Simulation summary

Calculations on HoAg2Al (space group Fm-3m) with r²SCAN yield a cell volume per atom of 19 Å3/atom.
Calculations on Li2Mg3Si2 (space group R3m) with r²SCAN yield a cell volume per atom of 18 Å3/atom.
Calculations on ZrBe2Ge2 (space group I4/mmm) with GGA-PBE yield a cell volume per atom of 15 Å3/atom.
With r²SCAN+rVV10, we obtain for thallium niobate (TlNbO3) (space group P4mm) a cell volume per atom of 15 Å3/atom.
Calculations on MgZrTa2O8 (space group C2/c) with r²SCAN yield a cell volume per atom of 12 Å3/atom.
With r²SCAN, we obtain for Ca3Rh2O6 (space group C2/m) a cell volume per atom of 13 Å3/atom.
Calculations on ThCr2Si2-type LaPd2As2 with r²SCAN yield a cell volume per atom of 20 Å3/atom.
Calculations on CaY2Ag2S5 (space group Cm) with GGA-PBEsol yield a cell volume per atom of 22 Å3/atom.
Calculations on Mg2Ga2Se5 (space group P-3m1) with r²SCAN+rVV10 yield a cell volume per atom of 23 Å3/atom.
Calculations on YRh2Zn3 (space group Imma) (no spin) with r²SCAN yield a cell volume per atom of 16 Å3/atom.
Calculations on MoBe2C2 (space group P6_3/mmc) with r²SCAN yield a cell volume per atom of 8 Å3/atom.
Calculations on Rb2Te9 (space group C2) with r²SCAN+rVV10 yield a cell volume per atom of 37 Å3/atom.
Calculations on Sr3Nd2Al2O9 (space group I4/mmm) with r²SCAN+rVV10 yield a cell volume per atom of 13 Å3/atom.
With r²SCAN+rVV10, we obtain for Y2C2I (space group C2/m) a cell volume per atom of 21 Å3/atom.
Calculations on KCrSnS4 (space group Pm) with r²SCAN+rVV10 yield a cell volume per atom of 24 Å3/atom.
With r²SCAN, we obtain for AcRuSi (space group P4/nmm) a cell volume per atom of 24 Å3/atom.
Calculations on samarium tantalate (SmTaO4) (space group P2_1/c) with r²SCAN yield a cell volume per atom of 13 Å3/atom.
With r²SCAN+rVV10, we obtain for Li2TiSe3 (space group C2/m) a cell volume per atom of 19 Å3/atom.
With rev-vdW-DF2, we obtain for PbSnSeS (space group P4mm) a cell volume per atom of 27 Å3/atom.
Calculations on αII-vanadium oxyphosphate with r²SCAN+rVV10 yield a cell volume per atom of 11 Å3/atom. In experiments on VO(PO4) (Pnma), the volume is 11.87 Å³/atom (diffraction).
Calculations on ZrV2H3 (space group Cc) with r²SCAN yield a cell volume per atom of 10 Å3/atom.
With r²SCAN+rVV10, we obtain for Ta7B4C4 (space group Immm) a cell volume per atom of 11 Å3/atom.
With r²SCAN, we obtain for YCo2B2N (space group I4/mmm) a cell volume per atom of 10 Å3/atom.
Calculations on phosphonium bromide (PH4Br) (space group P4/nmm) with r²SCAN+rVV10 yield a cell volume per atom of 13 Å3/atom.